DFT results

compound  space group  system  expt.  method  remark  result
Ba2IrO4  I4/mmm, No. 139  under biaxial strain of +0.5% in the (110) plane  -  LAK  -  DOS within ~0.2 eV of E_F 0.509 states/eV per atom
In2Al2P3As  R3m, No. 160  biaxially strained by +3% in the (0001) plane, cell otherwise fixed  -  r2SCAN+D3(BJ)  -  computed direct gap E_g,dir 1.134 eV
Sr2Sn3O8  C2/m, No. 12  -  -  PBEsol  -  Voigt–Reuss–Hill shear modulus 44.17 GPa; E_Hill 116.8 GPa; highest Γ-point phonon frequency of the simulation cell 594.9 cm^-1; Poisson's ratio (Hill) 0.322; isotropic aggregate V_P 5.451 km/s; S-wave velocity of the polycrystalline material 2.793 km/s
LiNaGa2S4  I-4, No. 82  -  -  GW (G0W0 from r2SCAN)  -  computed bandgap 4.68 eV
HfTi2Te6  P-31m  -3% biaxial strain in the (0001) plane, other dimensions held  -  r2SCAN+rVV10  doubtful  strain-induced change in total energy 17.39 meV per atom
α-quartz SiO2  P3221  +1% biaxial strain in the (0001) plane  -  Vashishta (force field)  -  strain-induced change in total energy 0.586 meV per atom; direction-averaged in-plane stress σ_ip (positive for tension) 0.731 GPa
Ag2Al2STeSe2  C2  -  -  LDA  -  computed bandgap 1.07 eV
MgCdO2  I-42d, No. 122  -  -  MVS  -  directional harmonic mean hole mass ⟨1/m_h*⟩⁻¹ 1.082 m_0
LaInF6  Fm-3m  +1% biaxial strain in the (001) plane  -  r2SCAN  -  mass density 3.503 g cm⁻³; average distance from each atom to its closest neighbor 2.115 Å; smallest first-neighbour distance of fluorine 2.073 Å; d_max from F to its first coordination shell 2.357 Å; ε_zz (z normal to the (001) plane) -0.183 %
BaYF5  P4/mmm, No. 123  under biaxial strain of -1.5% in the (001) plane  -  r2SCAN+D3(BJ)  -  volume per atom 13.7 Å3/atom
CuNi2Al3  P4/mmm  -  -  PET-OMAD-S (machine-learned potential)  -  elastic tensor component C44 103.3 GPa; Poisson's ratio (Hill) 0.330
CaSnF6  C2/m, No. 12  -  -  HSE06  -  volume per atom 18.8 Å3/atom
NaAlSnPbO6  R3, No. 146  -  -  PBEsol  doubtful  directional harmonic mean hole mass ⟨1/m_h*⟩⁻¹ 3.075 m_0
W5Ru3  P-4m2  -  -  r2SCAN  -  mass density 16.73 g cm⁻³; average distance from each atom to its closest neighbor 2.538 Å; a 4.961 Å; lattice parameter c 4.929 Å; average first-shell bond length around the Ru site 2.807 Å
SrGeS2  R-3m  -  -  PET-OMat-S (machine-learned potential)  -  volume per atom 24.2 Å3/atom
Sc2Ag3  I4/mmm  at 10 GPa  -  r2SCAN  without LO-TO splitting  ω_max(Γ) 260 cm^-1
ScCd2  P6/mmm, No. 191  -  -  LDA  without LO-TO splitting  ω_max(Γ) 177 cm^-1
zinc-blende CdSe  F-43m, No. 216  under uniaxial strain of -3% in the [110] direction  unstrained CdSe (zincblende, F-43m): zone-centre TO phonon = 169 cm⁻¹ (300 K)  r2SCAN  without LO-TO splitting  ω_max(Γ) 169 cm^-1
Sc4GeO8  C2/m, No. 12  -  -  LDA  doubtful: it includes the strain energy of another functional's geometry  ΔE_f -3.45 eV per atom
Sn2CuIn  P4/mmm, No. 123  -  -  MACE-MPA-0 (machine-learned potential)  -  bulk elastic modulus 54 GPa
γ′-GaSe  R-3m, No. 166  under an applied pressure of 1 GPa  GaSe (P63/mmc) at ambient pressure: volume = 24.13 Å³/atom (diffraction)  r2SCAN+D3(BJ)  -  volume per atom 23.8 Å3/atom
chalcopyrite CuBSe2  -  under biaxial strain of +0.5% in the (001) plane  -  r2SCAN+D3(BJ)  without LO-TO splitting  ω_max(Γ) 586 cm^-1
In3Ga2P3As2  Imm2, No. 44  -  -  r2SCAN+D4  -  computed bandgap 0.86 eV
PtGe2  Pnnm, No. 58  -  -  HSE06  -  DOS within ~0.4 eV of E_F 0.290 states/eV per atom